Simulation summary

When ZnIn₄Sb₄S in R3m is calculated with DFT-r2SCAN, the average volume per atom is 32.4 Å³/atom. We ran PET-OMAD-S (machine-learned potential) on In₅AlSb₆ in Pmm2 and found that its average volume per atom is 33.6 Å³/atom. When SrAlSi in P4/nmm is calculated with DFT-r2SCAN, the average volume per atom is 24.1 Å³/atom. When BaSnF₆ in R3̄m (ε_[112̄0] = +1%, uniaxial) is calculated with SevenNet-0 (machine-learned potential), the average volume per atom is 16.0 Å³/atom. As measured, unstrained GaP (F-43m) has a volume of 20.24 Å³/atom (diffraction). We ran DFT-r2SCAN on wurtzite GaP in P63mc (-0.75% biaxial strain in the (10-10) plane) and found that its average volume per atom is 20.0 Å³/atom. When VB2 (P6/mmm) is measured, the volume is 7.93 Å³/atom (295 K, diffraction). We ran OFR2 on AlB2-type VB₂ and found that its average volume per atom is 7.8 Å³/atom. We ran AM05 on Y₂Se₃ in R3̄c and found that its average volume per atom is 28.2 Å³/atom. When Na₂SrSnCl₆ in R3 is calculated with B3LYP+SOC, the average volume per atom is 29.9 Å³/atom.